- ordered Hf<sub>0.5</sub>Ti<sub>0.5</sub>O<sub>2</sub> (space group #65): DFT-r2SCAN shear modulus G 114 GPa, Young's modulus 294 GPa, Poisson ratio (ν) 0.29, mass density 7.01 g cm⁻³, bulk modulus 229 GPa, universal anisotropy index A^U 1.7; vs experiment: Hf0.5Ti0.5O2 (Pbcn): density = 7.21 g/cm³; Hf0.5Ti0.5O2 (columbite-type (alpha-PbO2), disordered cations, Pbcn): bulk modulus = 147 GPa (ceramic, 300 K, high-pressure x-ray diffraction)
- V5W2Mo5 (space group C2/m): DFT-r2SCAN real relative permittivity (n² − k²) at 633 nm -2.1, imaginary permittivity ε″ at 633 nm 28
- La2RhGe2 (space group C2/m): DFT-r2SCAN stiffness matrix element C<sub>44</sub> 21.4 GPa, stiffness matrix element C<sub>55</sub> 39.3 GPa, stiffness matrix element C<sub>66</sub> 22.9 GPa, stiffness matrix element C<sub>15</sub> -5.8 GPa, stiffness matrix element C<sub>25</sub> -6.9 GPa, stiffness matrix element C<sub>35</sub> -17.7 GPa
- LaCu2GeN (space group Cmcm): DFT-r2SCAN modulus of the copper nuclear quadrupole coupling e²Qq/h 23.1 MHz, highest NQR transition frequency for Cu 11.7 MHz, EFG tensor eigenvalue V<sub>zz</sub> for Ge -4.11 ×10²¹ V/m², electric field gradient asymmetry η at the germanium nucleus 0.02, modulus of the germanium nuclear quadrupole coupling e²Qq/h 19.5 MHz, highest NQR transition frequency for Ge 3.25 MHz
- In6 Ir1 O12 (space group #148): DFT-r2SCAN maximum spin moment within an atomic sphere 1.14 μB
- C<sub>15</sub>H<sub>11</sub>N<sub>5</sub>O (space group #2): DFT-r2SCAN r2SCAN band gap before spin-orbit correction 2.17 eV
- C<sub>7</sub>H<sub>14</sub>N<sub>4</sub>O<sub>5</sub>S (space group #1): r²SCAN+rVV10 average Bader charge of C 0.62 e, average Bader charge of H 0.35 e, average Bader charge of O -1.19 e, average Bader charge of N -0.83 e, average Bader charge of S -0.01 e
- Cl6 Cu1 Fr2 In1 (space group #225): r²SCAN+rVV10 occupied Cl 3p band center relative to the valence band maximum -3.30 eV